* rhombohedral Lu2 Ni3 Ru1 (R-3m), under biaxial strain of -3.6% in the (10-10) plane, other dimensions fixed: PBEsol (remark: without LO-TO splitting) highest optical phonon frequency at Γ 353 1/cm
* tetragonal dilithium peroxide (P4_2/mnm), external pressure of 20 GPa: r²SCAN calculated energy gap 3.8 eV [experimental value: LiO (P63/mmc) at ambient pressure: optical gap = 3.0 eV (powder, 295 K, UV/Vis diffuse reflectance)]
* tetragonal As1 Nb1 Zr1 (P4/nmm): r²SCAN D(E) averaged from about 0.2 eV below to about 0.2 eV above EF 0.575 states/eV per atom, isotropically averaged Drude plasma energy 4.145 eV, ωp (basal plane) 4.423 eV, free-carrier plasma energy in the c direction 3.523 eV, direction-averaged ρλ 14.68 10⁻¹⁶ Ω m², resistivity–mean free path product in the basal plane 13.63 10⁻¹⁶ Ω m²
* hexagonal As1 In1 N2 Ti4 (P-6m2), in the unit cell of Ti4AuInN2: HSEsol D(E) averaged from about 0.2 eV below to about 0.2 eV above EF 0.450 states/eV per atom
* rhombohedral Cu5 W1 (R32), in the unit cell of WPt5: TASK net spin moment 0.5 μB/atom
* orthorhombic scandium orthotantalate (Pnc2): r²SCAN me* 1.52 m₀
* Zn2TiGeO6 (R3): RPA@r2SCAN ΔEf -2.2 eV/atom
* cubic Ag3 F1 O4 S1 (P-43m), -2% strain applied along the [110] axis: PBEsol calculated minimum direct energy gap 1.653 eV
* trigonal As1 B6 P2 Sb3 (P3m1): HSE06 ΔEf 0.1 eV/atom
* orthorhombic Pb1 Sn1 Ti6 (Amm2): HSE06 calculated energy gap 0.0 eV
* Cr2FePd2 (Cmcm): PBEsol+SOC net spin moment 0.7 μB/atom
* GePb2Si2C4Sn (P1), +0.5% uniaxial strain along [001]: r²SCAN V/N 16 Å3/atom
* cubic lithium tetraselenophosphate (P-43m): PBEsol (remark: without LO-TO splitting) highest optical phonon frequency at Γ 462 1/cm
* monoclinic Ca2 I6 Pb1 (C2/m): LDA calculated minimum direct energy gap 2.909 eV
* V5Al (Cmmm): HSE06 V/N 13 Å3/atom
* tetragonal Cu1 Ru1 Sn1 (P4/nmm): PET-MAD-S 1.6 (machine-learned potential) ΔEf 0.2 eV/atom
* Hf2BSe MAX phase: r²SCAN ΔEf -1.2 eV/atom
* BaGaSiF (P4/nmm): r2SCAN+D3(BJ)-ATM+SOC (remark: doubtful) D(E) averaged from about 0.2 eV below to about 0.2 eV above EF 0.096 states/eV per atom
* tetragonal Al3 Ti2 (P4/m): PBEsol K0 116 GPa
* chalcopyrite-type ZGP, -1% biaxial strain parallel to (001): HSE06 calculated minimum direct energy gap 2.163 eV [experimental value: unstrained ZnGeP2 (chalcopyrite, I-42d): smallest direct gap = 2.37 eV (298 K)]
* rhombohedral zinc fluorotitanate (R-3): HSE06 calculated energy gap 6.8 eV
* monoclinic Lu1 O4 Y1 (Cm): vdW-DF-cx (remark: doubtful) harmonic average of the effective mass of holes over crystal directions 2.101 m₀
* AgTl2TaO4 (Cm), on the lattice of KTl2TaO4: TPSSh calculated minimum direct energy gap 3.573 eV
* MgZrPdAg (F-43m): optB86b-vdW calculated energy gap 0.0 eV